First-principles data

Within LAK, SrMnSi2 in I4/mmm (at 4 GPa) is found to have a magnetic moment per atom of 0.64 μB/atom.
Si5GeSb8 in Pm (+2% uniaxial strain along [100]) was studied in DFT (PBEsol), where its mean atomic volume equals 31.8 Å3/atom.
C3 Sn2 in R3̄m was studied in DFT-LDA, where its calculated bandgap equals 0.00 eV.
Cu1 Ga1 Se1 Te1 in I2₁2₁2₁ was studied in DFT-LDA, where its maximum first-shell Se–neighbour separation r_max equals 2.449 Å.
Within DFT (PBEsol), Mg4 N4 V1 in P4̄3m (spins alternating (001) planes) is found to have a mean atomic volume of 12.1 Å3/atom.
Within DFT (PBEsol), Mo1 O9 W2 in Cmmm (remark: without LO-TO splitting) is found to have a highest Γ-point phonon frequency of 964 1/cm.
Within GW (G₀W₀@PBE), marcasite-type OsAs₂ (+0.5% biaxial strain in the (010) plane) is found to have a calculated smallest direct gap of 1.235 eV.
Co3 Ni2 in C2/m was studied in DFT (PBEsol), where its enthalpy of formation equals 0.00 eV atom⁻¹.
Within SevenNet-l3i5 (machine-learned potential), TaNbO4 in P21/c is found to have a G_Hill of 72.56 GPa, a Young's modulus (Voigt–Reuss–Hill average) of 197.0 GPa, a Poisson's ratio νH in the Hill approximation of 0.357, a polycrystalline longitudinal sound velocity of 6.528 km/s, a transverse elastic wave velocity in the polycrystal of 3.074 km/s and a ΘD (elastic) of 447.7 K.
thortveitite-type indium disilicate was studied in SCAN, where its calculated bandgap equals 3.51 eV.
Within DFT (r2SCAN), Al1 Na3 P2 in C2/c (-4.5% biaxial strain in the (001) plane, other dimensions held) is found to have a calculated bandgap of 1.97 eV.
Hf1 O8 Ti2 Zr1 in C222 (+4.5% biaxial strain in the (001) plane, other dimensions held) was studied in PW91 (remark: doubtful), where its electron effective mass equals 0.93 m₀.
Within LAK, FeTi2S3Se in Cm is found to have an electronic density of states near the Fermi level (within about 0.2 eV) of 0.517 states/eV per atom.
Within DFT (PBEsol), Bi2 Hf1 O6 Pb1 in Pmm2 is found to have a mass density of 8.825 g/cm3, an average distance from each atom to its closest neighbor of 2.126 Å, a cell parameter a of 3.726 Å, a length of lattice vector b of 7.777 Å, a unit cell dimension c of 5.842 Å and a mean distance between the hafnium site and the 5 closest atoms of 2.019 Å.
Within DFT (PBEsol), C1 Si1 Sn1 Ta1 in P3m1 (at 20 GPa) is found to have a change in cell volume of -11.02 %.
AuNiPdSn in P3m1 (+2.4% biaxial strain in the (11-20) plane, other dimensions held) was studied in DFT (PBEsol), where its average distance from each atom to its closest neighbor equals 2.541 Å, its shortest Ni–X distance (X in the first shell) equals 2.516 Å and its maximum first-shell Ni–neighbour separation r_max equals 2.667 Å.
TiO₂ (titanium dioxide) in Fd3̄m (+3% biaxial strain in the (001) plane) was studied in rigid-ion Morse (force field), where its mean atomic volume equals 23.5 Å3/atom. When unstrained TiO2 (P42/mnm) is measured, the volume is 10.40 Å³/atom (diffraction).
Mg1 S2 Sr1 in R3̄m (+2% uniaxial strain along [11-20]) was studied in DFT (PBE), where its calculated smallest direct gap equals 2.924 eV.
Al5 As4 P1 in I4̄ (-1.5% biaxial strain in the (001) plane) was studied in HSE06@PBE, where its calculated smallest direct gap equals 2.389 eV.
MnS₂ (manganese disulfide) in Fd3̄m was studied in DFT (PBEsol), where its electron spin polarization in an energy window around EF equals -10.03 % and its largest on-site spin moment equals 2.725 Bohr magnetons. Measurements on MnS2 (pyrite, Pa-3) find an ordered moment of 5 μB (for Mn).
MoN (molybdenum mononitride) in P6₃/mmc was studied in DFT (PBEsol), where its electronic density of states near the Fermi level (within about 0.2 eV) equals 0.381 states/eV per atom.
Within DFT (PBE), HfZrN in Cmmm (-2.4% biaxial strain in the (100) plane) is found to have a DOS at EF of 0.458 states/eV per atom and an average in-plane normal stress (+ tensile, − compressive) of -10.72 GPa.
TiN (titanium nitride) in Fm3̄m (on the lattice of ZrN) was studied in DFT (PBEsol), where its electronic density of states near the Fermi level (within about 0.2 eV) equals 0.583 states/eV per atom, its average vF equals 5.509 10⁵ m/s, its G_Hill equals 83.05 GPa, its Young's modulus (Voigt–Reuss–Hill average) equals 187.1 GPa, its second-order elastic constant C11 equals 142.9 GPa and its second-order elastic constant C12 equals 53.81 GPa. Measurements on unstrained TiN (NaCl type, Fm-3m) find a Young's modulus of 390 GPa. Measurements on unstrained TiN (cubic, Fm-3m) find a shear modulus of 192 GPa.
6H-silicon carbide (+1.6% biaxial strain in the (0001) plane, other dimensions held) was studied in DFT (PBEsol), where its electron effective mass equals 0.48 m₀. When unstrained SiC (6H, P63mc) is measured, the electron mass is 0.69 m_e.
Within PET-OMAD-S+D3(BJ) (machine-learned potential), Mo1 O4 W1 in Cm (at 1 GPa) is found to have a mean atomic volume of 11.0 Å3/atom.
Mn1 P2 Ru1 in P2₁/m (-4.5% biaxial strain in the (100) plane) was studied in rev-vdW-DF2, where its electronic density of states near the Fermi level (within about 0.2 eV) equals 0.362 states/eV per atom, its strain-induced change in total energy equals 66.74 meV/atom and its average in-plane normal stress (+ tensile, − compressive) equals -20.32 GPa.
Within DFT (PBEsol), Pb4SnSe5 in I4/mmm (-1.2% biaxial strain in the (001) plane) is found to have an out-of-plane strain normal to (001) of 0.213 %.
O4 Si1 Sn1 in Cmmm (-1.6% biaxial strain in the (100) plane) was studied in DFT-LDA, where its static dielectric constant equals 11.4.
A sheet of WMoS2Te2 was studied in DFT (r2SCAN), where its cell parameter a equals 3.379 Å, its length of lattice vector b equals 5.798 Å, its average distance from each atom to its closest neighbor equals 2.507 Å, its height difference Δz between the highest and lowest atoms equals 3.671 Å, its shortest Mo–X distance (X in the first shell) equals 2.434 Å and its maximum first-shell Mo–neighbour separation r_max equals 2.725 Å.
Within DFT (PBE), Cd3 Hg2 Te5 in R3m (-2% biaxial strain in the (100) plane) is found to have a mean atomic volume of 35.7 Å3/atom.
Au3 Cu1 Sn4 in C2/m (-3% biaxial strain in the (001) plane, other dimensions held) was studied in DFT (PBE), where its average distance from each atom to its closest neighbor equals 2.700 Å, its shortest Cu–X distance (X in the first shell) equals 2.594 Å and its maximum first-shell Cu–neighbour separation r_max equals 2.845 Å.
Within DFT (PBE), Te in C2/m (remark: doubtful) is found to have a length of lattice vector b of 4.458 Å, a unit cell dimension c of 5.728 Å and an average distance from each atom to its closest neighbor of 3.124 Å.